DFT results

| crystal | space group | case | lab value | theory | remark | result |
|---|---|---|---|---|---|---|
| Ca2 Cl6 Pb1 | C2/m, #12 | - | - | LDA | - | hole effective mass (harmonic mean over directions) 1.609 m_0 |
| MgSc2Pd3 | P4/mmm | at 2.5 GPa | - | r²SCAN | - | cell parameter a 3.255 Å; lattice constant c 9.547 Å; density 7.118 g/cm³; mean nearest-neighbour distance 2.789 Å; minimum distance from Pd to its nearest neighbors 2.773 Å; longest Pd–neighbour distance in the first coordination sphere 3.255 Å |
| S1 Se3 Sn4 Te4 | Cm, #8 | - | - | rVV10 | - | density 5.970 g/cm³; mean nearest-neighbour distance 2.880 Å; cell parameter a 14.61 Å; lattice constant b 8.488 Å; lattice constant c 5.629 Å; conventional unit-cell parameter β 91.37 degrees |
| KZn2AlS4 | I-42m | - | - | r²SCAN | - | density 3.055 g/cm³; mean nearest-neighbour distance 2.370 Å; cell parameter a 6.166 Å; mean separation ⟨d⟩ between zinc and its 2 closest neighbors 2.415 Å |
| Ge1 Mo1 Si1 | P3212, #153 | at 9 GPa | - | r²SCAN | - | volume 14 A^3/atom |
| Ni1 Pt1 Si1 | F-43m, #216 | on the lattice of PtPdSi | - | MS-PBEl | doubtful | net magnetic moment μ 0.1 μ_B/atom |
| MgScAu2 | P4/mmm | - | - | SOGGA | without LO-TO splitting | top zone-centre optical mode 267 1/cm |
| Sb2Se2Te | R3m | - | volume = 28.79 Å³/atom (diffraction) | PET-OMat-S+D3(BJ) (machine-learned potential) | - | volume 28 A^3/atom |
| Pt2CuAl4 | P4/mmm | - | - | PET-MAD-S 1.6 (machine-learned potential) | - | volume 15 A^3/atom |
| Ge1 Rh2 Sn3 | Fmm2, #42 | on the lattice of Rh2InSn3 | - | BEEF-vdW | - | electronic density of states near the Fermi level (within about 0.2 eV) 0.477 states/eV per atom |
| C7 Ge3 Si4 | R3m, #160 | - | - | HSE | - | volume 11 A^3/atom |
| ZrSe2 | R-3m | +0.75% biaxial strain in the (0001) plane | unstrained ZrSe2 (P-3m1): smallest direct gap = 1.61 eV | optB88-vdW | - | theoretical direct gap E_g,dir 1.064 eV |
| Al3 As3 Bi1 Ga1 | R3m, #160 | - | - | r2SCAN-L | - | hole effective mass (harmonic mean over directions) 0.146 m_0 |
| In2SeBr2Cl2 | Fmmm | - | - | HSE | - | largest normal-mode wavenumber at the simulation cell's Brillouin-zone center 250.4 1/cm; enthalpy of mixing ΔH_mix from the I4/mmm end members In2SeCl4 and In2SeBr4 0.421 meV atom⁻¹ |
| Ir2 Si1 | P-62m, #189 | - | - | HSE | - | electronic density of states near the Fermi level (within about 0.2 eV) 0.580 states/eV per atom |
| In4 Lu1 Sc3 | I4/mmm, #139 | - | - | SevenNet-l3i5 (machine-learned potential) | without LO-TO splitting | top zone-centre optical mode 183 1/cm |